Calculated properties

At the GFN1-xTB (tight binding) level, ordered Ge0.125Si0.875 [R3] shows a volume of 20.5 Å³/atom. At the SevenNet-l3i5 (machine-learned potential) level, fcc iron [Fm-3m] (remark: not the ground state) shows a bulk modulus of 123 GPa. Experimentally, it has a bulk modulus of 127 GPa (fcc, zero-pressure term of linear pressure fit, synchrotron X-ray diffraction). At the HSE06@PBE level, ordered LiTa0.5Nb0.5O3 [R3] (uniaxial [11-20] strain of +1.6%) shows a theoretical smallest direct gap of 5.441 eV. According to HSE06@PBE, CSi2O6 [C222] has a theoretical smallest direct gap of 7.964 eV. At the GGA-PBE level, cubic strontium chloride shows a volume of 29.2 Å³/atom. Experiment gives it a volume of 28.30 Å³/atom (diffraction). At the GGA-PBEsol level, R8 Si [R-3] (-0.5% biaxial strain in the (0001) plane) shows a lattice constant a of 9.322 Å, a lattice constant c of 5.623 Å, a density of 2.645 g/cm³, a mean distance to the nearest neighbour of 2.351 Å, a shortest distance from Si to its first shell of neighbours of 2.351 Å and a longest distance from Si to its first shell of neighbours of 2.417 Å. In experiments on unstrained Si (diamond, Fd-3m), the density is 2.329 g/cm³ (300 K). According to SevenNet-l3i5+D3(BJ) (machine-learned potential), ordered Si0.5Ge2.5N4 [Pm] has a volume of 12.1 Å³/atom. At the r2SCAN meta-GGA level, InScAl2Se6 [Cm] shows a volume of 24.3 Å³/atom. According to GGA-PBEsol, PdCo4 [I4/mmm] has an energy of formation of 0.06 eV/atom. According to DFT-LDA, 1T-tantalum diselenide [P-3m1] has a lowest optical phonon at the zone centre (negative if imaginary) of 155.4 cm⁻¹. According to DFT-LDA, stannite-type copper manganese tin sulfide (biaxial ε∥ = +1.5%, (001) plane) has a density of states within about 0.2 eV of the Fermi level of 0.208 states/eV per atom, a spin polarisation near the Fermi level of 28.47 % and a largest spin moment on one atom of 3.881 μB. When unstrained Cu2MnSnS4 (I-42m) is measured, the ordered moment is 4.28 μB (single crystal, for Mn, 2 K, single-crystal neutron diffraction). According to r2SCAN+rVV10, TaGe2Sb [R3m] (biaxial ε∥ = +3%, (0001) plane) has a volume of 21.5 Å³/atom. According to LAK, cubic perovskite barium zirconate has a volume of 15.2 Å³/atom. In the lab, it shows a volume of 14.73 Å³/atom (diffraction). At the revPBE level, MoNiSi [F-43m] shows an energy of formation of 0.02 eV/atom. At the r2SCAN+rVV10 level, ordered LuGa0.5Al0.5O3 [Cm] shows a theoretical smallest direct gap of 3.983 eV. According to r2SCAN meta-GGA, NaVS2 [C2/m] (+4.5% biaxial strain parallel to (001), zero out-of-plane strain) (remark: doubtful: the cells may be in different spin or electronic states, so their differences needn't come from the stated change) has a density of states within about 0.4 eV of the Fermi level of 0.447 states/eV per atom and a largest spin moment on one atom of 1.812 μB. At the GGA-PBE level, GeSi3C3Sn [P3m1] shows a volume of 14.3 Å³/atom. According to GGA-PBEsol, PtTe [P63/mmc] has a density of states within about 0.2 eV of the Fermi level of 0.548 states/eV per atom and a mean Fermi velocity of 6.682 10⁵ m/s. According to GGA-PBE, LaScO3 [I4/mcm] has a theoretical smallest direct gap of 3.317 eV. As measured, LaScO3 (Pnma) has a band gap of 6.0 eV (onset of optical conductivity). According to AM05, GeC3O8 [C2] has a mean electron mass of 0.90 m_e. At the PBE+U level, Ti3VO6 [Cmmm] shows a largest spin moment on one atom of 2.670 μB. According to GGA-PBEsol, c-zirconia has a theoretical smallest direct gap of 3.657 eV. In the lab, ZrO2 (monoclinic, P21/c) shows a smallest direct gap of 5.3 eV (electron energy loss spectroscopy). According to GGA-PBEsol, SnCd2S3 [I4/mmm] has an energy of formation of -0.49 eV/atom. At the r2SCAN meta-GGA level, a two-dimensional (2D) nanosheet of BN (boron nitride) (+0.75% equibiaxial in-plane strain) shows a theoretical smallest direct gap of 5.340 eV. At the PET-MAD-S 1.6 (machine-learned potential) level, Sn2PbP2 [P-4m2] (remark: without LO-TO splitting) shows a top optical phonon of 205 cm-1. According to PET-MAD-S 1.6 (machine-learned potential), Ir2Pd [I4/mmm] (-3% uniaxial strain along [001]) has an energy relative to the unstrained cell of 11.40 meV/atom and a uniaxial stress, positive in tension of -8.181 GPa. According to BLYP, AgAu4Al [P-6m2] (fixed AgAu4In cell) has a density of states within about 0.2 eV of the Fermi level of 0.338 states/eV per atom. According to EAM (force field), Co4FePt3 [I4/mmm] (biaxial ε∥ = +3%, (001) plane) has a volume of 12.3 Å³/atom. At the Tersoff (force field) level, GeSi2 [I-4m2] (remark: without LO-TO splitting) shows a top optical phonon of 514 cm-1. At the GGA-PBEsol level, L10 TiGa (biaxial ε∥ = +2.4%, (001) plane) (remark: without LO-TO splitting) shows a top optical phonon of 267 cm-1. According to GGA-PBE, Al3As2Sb [P3m1] (biaxial ε∥ = -1.5%, (11-20) plane) has a lowest optical phonon at the zone centre (negative if imaginary) of 50.46 cm⁻¹. At the PET-OMat-S (machine-learned potential) level, ordered Sn0.2Si0.8C [R3m] (uniaxially strained by -2.4% along [1-100], zero transverse strain) shows an energy relative to the unstrained cell of 8.498 meV/atom and a uniaxial stress, positive in tension of -9.837 GPa.